compound & symmetry & system & functional & remark & maximum zone-center phonon frequency (no LO-TO splitting) [1/cm] & lab value \\
\hline
orthorhombic CaPtGe & Imm2, #44 & at 3 GPa & DFT (PBEsol) & without LO-TO splitting & 246 & - \\
Ba2SbBr & P4/mmm & - & DFT (PBEsol) & without LO-TO splitting & 113 & - \\
tetragonal BaRuAs & P4/nmm, #129 & - & hybrid DFT (HSE06) & without LO-TO splitting & 278 & - \\
orthorhombic K2AuBr2Cl2 & Cmmm, #65 & -1.5% biaxial strain in the (001) plane, other dimensions held & PET-OMAD-S (machine-learned potential) & without LO-TO splitting & 280 & - \\
tetragonal AgCd2AlSe4 & I-42m, #121 & - & DFT (PBEsol) & without LO-TO splitting & 341 & - \\
orthorhombic BaS2 & Immm, #71 & +3.6% biaxial strain in the (010) plane, other dimensions held & GAM & without LO-TO splitting & 524 & BaS2 (C2/c): highest zone-centre phonon 474 cm⁻¹ (nanostructure, Raman) \\
LiSrP & P-6m2 & -2.4% biaxial strain in the (11-20) plane & DFT (LDA) & without LO-TO splitting & 476 & - \\
cubic Ni4Mg3In5 & P-43m, #215 & on the lattice of Pt4Mg3In5 & DFT (r2SCAN) & without LO-TO splitting & 197 & - \\
rhombohedral Ga7P2As2Sb3 & R3m, #160 & - & PET-OMat-S (machine-learned potential) & without LO-TO splitting & 334 & - \\
rhombohedral HgHfCl6 & R-3, #148 & +4.5% uniaxial strain along [0001] & DFT (r2SCAN) & without LO-TO splitting & 335 & - \\
rhombohedral Mo3Nb3Pt2 & R32, #155 & - & SevenNet-0 (machine-learned potential) & without LO-TO splitting & 226 & - \\
trigonal Y3As2Bi & P-3m1, #164 & +1.6% biaxial strain in the (0001) plane & DFT (r2SCAN) & without LO-TO splitting & 198 & - \\